[DFT (PBEsol)] calcite-type indium orthoborate in #167: theoretical E_gap = 2.86 eV; vs experiment: band gap 5.3 eV (calcite type, powder)
[HSE06@PBE] HfZr3O8 in Pmm2: theoretical E_gap = 6.16 eV
[DFT (PBEsol)] NiTiO2Br2, free-standing 2D crystal: largest local spin magnetic moment μ_spin = 1.404 μ_B
[DFT (LDA)] Cs2RbTaS8 in #121: theoretical smallest valence-to-conduction band gap at the same k-point = 1.031 eV
[DFT (PBE)] NiIrSi2 in #4, pressurized to 12 GPa: DOS at the Fermi level = 0.330 states/eV per atom
[DFT (LDA)] MgSnGe2O4 in I4mm (remark: doubtful: it includes the strain energy of another functional's geometry): ΔEf = -1.68 eV per atom
[SCAN] HfSi5C6 in #156: directionally averaged hole effective mass (harmonic mean) = 0.755 m_0
[DFT (PBEsol)] Ir2NiCuAl4 in #65, under uniaxial strain of +1.2% in the [010] direction: longest Al–X distance (X = first-shell neighbor) = 3.088 Å, average transverse strain = -0.440 %
[PET-OMat-S (machine-learned potential)] LaYRh6Sn4 in #191: B0 = 124 GPa
[GFN1-xTB (tight binding)] 6H-SiC in P63mc, +3.6% shear strain between [11-20] and [0001] (remark: doubtful): electron effective mass = 0.63 m_0; vs experiment: unstrained SiC (6H, P63mc): electron mass 0.69 m_e
[DFT (PBEsol)] Sr3TeO6 in R-3: ρ_calc = 5.436 g cm⁻³, mean nearest-neighbor separation = 2.099 Å, a-axis lattice constant = 6.030 Å, unit-cell parameter c = 14.16 Å, mean Sr-site bond distance (CN = 6) = 2.544 Å
[DFT (PBEsol)] ordered In0.4Al0.6P0.4As0.6 in #160, pressurized to 8 GPa: lowest zone-center optical phonon frequency (negative if imaginary) = 29.54 cm⁻¹
[DFT (PBEsol)] Ca2TiPbO6 in P4/mmm, on the lattice of Sr2TiPbO6: theoretical E_gap = 0.20 eV
[r2SCAN+D3(BJ)] aluminum trifluoride (AlF3) in #221, +1% (001) biaxial strain: energy difference ΔE with respect to the unstrained lattice = 2.385 meV per atom, average in-plane stress (σxx + σyy)/2 (tensile > 0) = 3.204 GPa
[PET-MAD-S 1.6 (machine-learned potential)] SrZrN2 in #166, -1.6% (0001) biaxial strain: lowest zone-center optical phonon frequency (negative if imaginary) = 113.7 cm⁻¹
[DFT (PBEsol)] indium(III) antimonide (InSb): B0 = 43 GPa; vs experiment: bulk modulus 46.6 GPa (293 K)
[MACE-MPA-0 (machine-learned potential)] Mn2HgS3 in #156: B0 = 38 GPa
[DFT (PBEsol)] magnesia (MgO), +1.5% (111) biaxial strain: a-axis lattice constant = 4.244 Å, ρ_calc = 3.502 g cm⁻³, mean nearest-neighbor separation = 2.122 Å, distance from magnesium to the closest atom in its first coordination shell = 2.122 Å, longest Mg–X distance (X = first-shell neighbor) = 2.122 Å, perpendicular strain ε⊥ along the (111) normal = -0.539 %; vs experiment: unstrained MgO (magnesia, Fm-3m): density 3.58 g/cm³; unstrained MgO (periclase, Fm-3m): a = 4.212 Å
[DFT (PBE)] CaSc2ZrO6 in #155: theoretical smallest valence-to-conduction band gap at the same k-point = 3.149 eV
[PET-OMat-S (machine-learned potential)] RuMoN2 in #164: B0 = 307 GPa
[PBE+D3(BJ)] ordered In0.25Ga0.75S in #156: electron effective mass = 0.18 m_0
[DFT (PBEsol)] ordered Cd0.25Zn0.75S0.75Se0.25 in #160, -1.5% [0001] uniaxial strain, lateral dimensions fixed: lowest zone-center optical phonon frequency (negative if imaginary) = 58.38 cm⁻¹, ε∞ (isotropic average) = 6.493, static refractive index n(0) averaged over directions = 2.548
[DFT (PBEsol)] Ba2ZrSnO6 in #123: a-axis lattice constant = 4.175 Å, unit-cell parameter c = 8.278 Å, ρ_calc = 6.682 g cm⁻³, mean nearest-neighbor separation = 2.243 Å
[PET-OMAD-S (machine-learned potential)] LaY in R3m, -0.5% biaxial strain in the (0001) plane: energy difference ΔE with respect to the unstrained lattice = 0.241 meV per atom, average in-plane stress (σxx + σyy)/2 (tensile > 0) = -0.228 GPa
[GW (G0W0@PBE)] ZnTe in F-43m, -0.5% biaxial strain in the (001) plane: theoretical E_gap = 1.96 eV; vs experiment: unstrained ZnTe (F-43m): band gap 2.26 eV
[GFN1-xTB (tight binding)] GeSi5 in #51, pressurized to 3 GPa: directionally averaged hole effective mass (harmonic mean) = 0.271 m_0
[DFT (PBE)] LiAsSe2 in Cc: a-axis lattice constant = 12.56 Å, b-axis lattice constant = 5.546 Å, unit-cell parameter c = 5.639 Å, ρ_calc = 4.396 g cm⁻³, mean nearest-neighbor separation = 2.497 Å, conventional unit cell angle β = 112.7 deg
[DFT (PBEsol)] PtNi3GeSi3 in #6, under uniaxial strain of -1.5% in the [100] direction (remark: doubtful): energy difference ΔE with respect to the unstrained lattice = 1.994 meV per atom
[HSE06+D3(BJ)] GeSSe, sheet, -2% biaxial strain in its plane (remark: doubtful): ionisation energy = 5.99 eV
[PBE+D3] LiNO3 in R3m: ΔEf = -1.09 eV per atom; vs experiment: LiNO3 (R-3c): formation enthalpy -482.33 kJ/mol, or -0.9998 eV/atom (298 K)
[DFT (PBE)] Ta3Ru2Rh2Co5 in #25, +3% (001) biaxial strain: atomic volume = 13.7 A^3/atom
[DFT (LDA)] Cd2SbCl in #156: theoretical E_gap = 0.00 eV